First-principles data

DFT (PBEsol) gives Si5GeC6 (P31m, No. 157) a highest Γ-point phonon frequency of the simulation cell of 842.3 cm⁻¹ and an E_mix (ref. SiC and GeC, both P63mc) of 1.961 meV atom⁻¹.
Experiment gives Cu3TeS3Cl (R3m) a = 7.361, c = 10.401 Å (293 K, diffraction). DFT (r2SCAN) gives Cu3TeS3Cl (R3m) a unit-cell parameter a of 7.344 Å and a lattice parameter c of 10.29 Å.
DFT (PBE) gives a neutral Pb-site vacancy (VPb) in Pb2ZrTiO6 (Amm2, No. 38) (vs. pure elements, 30 atoms/cell) (remark: doubtful: it includes the strain energy of another functional's geometry) an energy of formation of 3.61 eV.
PBE0@PBE predicts that a N dopant on an O site (NO) (next to 1 Al, 1 La and 2 Y) in LaY2AlO6 (R3, No. 146) (x_N = 16.7%) (remark: doubtful) has a calculated largest energy gap near the Fermi level of 2.905 eV.
DFT (PBEsol) gives a (10-10) slab of FeCo2Si6 (P-3m1, No. 164) (film thickness 9.8 Å) (remark: doubtful) a work function φ of 4.84 eV.
PW91 gives Pb2P2S7 (C2, No. 5) a calculated energy gap of 1.67 eV.
DFT (PBE) predicts that Re substituting for Nb in C11b NbSi2 (I4/mmm) (1 in 9) has a mean density of states in a window of roughly ±0.4 eV centred on EF of 0.292 states/eV per atom.
DFT (PBEsol) predicts that a (11-20) slab of h-WO3 (P6/mmm, No. 191) (film thickness 4.9 Å) has a surface energy σ of 1.99 J/m2.
LDA+SOC predicts that a sheet of 3R-MoSe2 (R3m) (4 layers) (remark: doubtful) has an IP of 5.01 eV.
In experiments on LiF (Fm-3m), the ionisation energy is 12 eV (approximate value, top of F 2p valence band). DFT (PBE) predicts that a (0 0 1) slab of LiF (film thickness 9.8 Å) has an IP of 7.65 eV.
r²SCAN+rVV10 predicts that a Zn dopant on an Al site (ZnAl) in calcite-type AlBO3 (1-in-8 replacement) has a total spin magnetic moment of the cell of 1 Bohr magnetons and a maximum local spin moment of 0.099 Bohr magnetons.
PET-MAD-S 1.6 (machine-learned potential) gives a Nb dopant on a Mo site (NbMo) in beta-MoSi2 (P6222, No. 180) (1-in-9 replacement) a ΔE_sub of -0.11 eV.
PET-MAD-S 1.6 (machine-learned potential) predicts that AlIn2Ga3P6 (Cm) has an enthalpy of formation of -0.48 eV per atom.
PET-OMat-S+D3(BJ) (machine-learned potential) gives a Te dopant on a Br site (TeBr) in SbSeBr (Pnma, No. 62) (1-in-8 replacement) a ΔE_sub of 1.75 eV.
PET-OMat-S (machine-learned potential) predicts that rock-salt LiCl (Fm-3m) has a highest Γ-point phonon frequency of the simulation cell of 214.3 cm⁻¹.
revPBE predicts that a (0 1 0) slab of ordered Sn0.5Ge0.5Te (Cm, No. 8) (film thickness 10.7 Å) has a conduction band minimum below the vacuum level of 3.90 eV.
DFT (PBE) gives Ag (Im-3m) an elastic tensor component C11 of 92.16 GPa, an elastic tensor component C12 of 97.33 GPa, an elastic tensor component C44 of 60.98 GPa and a highest Γ-point phonon frequency of the simulation cell of 165.2 cm⁻¹.
DFT (LDA) predicts that ordered Zr0.2Ti0.8N (R-3m, No. 166) has a mean density of states in a window of roughly ±0.4 eV centred on EF of 0.396 states/eV per atom.
DFT (r2SCAN) predicts that an As dopant on a S site (AsS) in Mg3SSeTe (Imm2, No. 44) (1-in-5 replacement) has a ΔE_sub of 3.01 eV.
r²SCAN+D3(BJ) gives NbMo3Se8 (Pmm2, No. 25) an enthalpy of formation of -0.80 eV per atom.
DFT (LDA) gives a two-dimensional (2D) nanosheet of CrBr3 (R-3, No. 148) (2-layer) an energy of cleavage of 0.15 J/m2.
r²SCAN+rVV10 gives In3PAsSb (Imm2, No. 44) a mean atomic volume of 29.3 Å3/atom.
PBEsol+D3 gives a neutral Rb-site vacancy (VRb) in KRbSn2O3 (R-3m, No. 166) (vs. pure elements, 28 atoms/cell) (remark: doubtful: it includes the strain energy of another functional's geometry) an energy of formation of 3.53 eV.
DFT (PBE) predicts that the (010) surface of PdSe2 (Pa-3) (6.3 Å film) has a mean density of states in a window of roughly ±0.2 eV centred on EF of 0.247 states/eV per atom.
DFT (LDA) gives a (1 0 0) slab of BaNi2P2 (I4/mmm, No. 139) (film thickness 5.9 Å) a work function φ of 3.56 eV.
SevenNet-0 (machine-learned potential) gives a (1 1 0) slab of β1-NiZn (film thickness 7.5 Å) a surface energy σ of 1.41 J/m2.
DFT (PBEsol) predicts that LaMn2Ir2As12 (C2/m) has a mean density of states in a window of roughly ±0.4 eV centred on EF of 0.277 states/eV per atom, a spin polarisation in the vicinity of the Fermi level of -67.82 % and a maximum local spin moment of 0.663 Bohr magnetons.
DFT (r2SCAN) predicts that a sheet of BiIr2NbS8 (remark: doubtful) has an IP of 6.07 eV.
AM05 gives ordered Ga0.5Al0.5Sb (R3m, No. 160) a calculated gap between the highest occupied and lowest unoccupied levels of 0.153 eV.
DFT (LDA) predicts that a neutral Zn-site vacancy (VZn) (site 2 of 2) in 4H-ZnS (P63mc, No. 186) (32-atom host supercell, S-rich regime) (remark: doubtful: it includes the strain energy of another functional's geometry) has an energy of formation of 2.37 eV.
Measurements on TiH2 (Fm-3m) find a band gap of 0 eV (metallic, no gap). DFT (PBEsol) gives δ-TiH2 (Fm-3m, No. 225) a calculated energy gap of 0.00 eV.
MACE-MPA-0 (machine-learned potential) predicts that a neutral N-site vacancy (VN) in ordered Hf0.5Zr0.5N (P-6m2, No. 187) (vs. pure elements, 36 atoms/cell) has an energy of formation of 3.12 eV.